wurtzite LiF (space group P63mc), +2% biaxial strain in the (11-20) plane; GW (G0W0@PBE); calculated Eg 11.95 eV [experiment: unstrained LiF (Fm-3m): band gap = 14.2 eV (single crystal, direct)]
Rb4Co3ZnF12 (space group Cmmm); PBE+U; average volume per atom 14.6 Å^3/atom
orthorhombic NbTa3Si4 (niobium tantalum silicide) (space group Pmmm); DFT (PBE); electronic density of states near the Fermi level (within about 0.2 eV) 0.415 states/eV per atom
rhombohedral Li2GeTeO6 (space group R3), under biaxial strain of +2% in the (0001) plane; DFT (PBE); orientationally averaged effective hole mass (harmonic average) 2.554 m0; E_strained − E_unstrained 5.858 meV atom⁻¹; mean in-plane stress σ∥ (positive = tensile) 5.063 GPa
W3SnS4Se4 (space group Pmm2); PBE+D3(BJ); electronic density of states near the Fermi level (within about 0.4 eV) 0.229 states/eV per atom
2H-WSe2, under biaxial strain of -2.4% in the (0001) plane; DFT-LDA; E_strained − E_unstrained 18.41 meV atom⁻¹; mean in-plane stress σ∥ (positive = tensile) -6.474 GPa
tetragonal Mn2Fe2PdNi3 intermetallic (space group P4mm), -1.5% [001] uniaxial strain; DFT (PBEsol); cell length a 2.651 Å; unit-cell edge length c 13.51 Å; theoretical density 8.813 g/cc; mean nearest-neighbour (NN) spacing 2.493 Å; shortest bond length from Fe to its first coordination sphere 2.459 Å; first-shell Fe bond distance (max.) 2.651 Å
cubic Mo6GaAs (molybdenum gallium arsenide) (space group Pm-3); PET-OMAD-S (machine-learned potential); longitudinal sound speed in the polycrystalline material 6.301 km/s; shear sound speed (polycrystalline) 3.502 km/s; Debye temperature ΘD from the average sound velocity 473.1 K
alpha-FeSO4, (110)-layered antiferromagnetic order; revPBE; net magnetic moment μ 0.00 μ_B/atom
orthorhombic W5Mo2 intermetallic (space group Fmmm), (001) biaxial strain, ε∥ = +3%, ε⊥ = 0; DFT (PBE); electronic density of states near the Fermi level (within about 0.2 eV) 0.518 states/eV per atom; E_strained − E_unstrained 55.98 meV atom⁻¹; mean in-plane stress σ∥ (positive = tensile) 17.45 GPa
trigonal Au2In6Sn intermetallic (space group P-3m1); PBE+D3(BJ) (remark: doubtful: it includes the strain energy of another functional's geometry); formation energy -0.11 eV/atom
Ge (space group P43212); DFT (PBEsol); calculated Eg 0.44 eV
L10 FePt; vdW-DF-C09; electronic density of states near the Fermi level (within about 0.2 eV) 0.675 states/eV per atom; mean carrier speed at the Fermi energy 4.993 10⁵ m/s; spin polarization near the Fermi level -42.16 %; maximum local spin moment 2.910 Bohr magnetons [experiment: ordered moment = 2.8 μB (for Fe, by neutron diffraction, on a bulk sample)]
YMnCo (space group Imma), +2% biaxial strain in the (001) plane; vdW-DF-C09; electronic density of states near the Fermi level (within about 0.2 eV) 1.007 states/eV per atom; spin polarization near the Fermi level -4.71 %; maximum local spin moment 2.205 Bohr magnetons
trigonal TiHfSO (space group P3m1); DFT-LDA; formation energy -2.23 eV/atom
trigonal In2HfTiSi2 (indium hafnium titanium silicide) (space group P-3m1); SevenNet-0 (machine-learned potential); second-order elastic constant C11 127.5 GPa; second-order elastic constant C12 144.1 GPa; second-order elastic constant C13 70.79 GPa; second-order elastic constant C33 184.8 GPa; second-order elastic constant C44 17.77 GPa